Simulation summary

crystal, space group, case, theory, volume [Å3/atom], lab value
Sn15C, Amm2, -, DFT-PBE, 33.6, -
cubic perovskite SrRuO3, -, -, vdW-DF-C09, 12.1, SrRuO3 (Pnma): volume = 12.08 Å³/atom (diffraction)
ZrCu2Hg, Fm-3m, -, SCAN, 15.7, -
W2C, Pbcn, -, DFT-PBE, 12.7, -
ordered CoGe0.25Si0.75, R3, -1% [11-20] uniaxial strain, DFT-PBEsol, 10.9, -
TiTaC, R3m, -, DFT-PBE, 13.6, -
zinc-blende BeO, -, -, DFT-PBEsol, 6.9, BeO (P63mc): volume = 6.90 Å³/atom (diffraction)
Pb3HfZr2O9, Cmmm, -, DFT (LDA), 13.8, -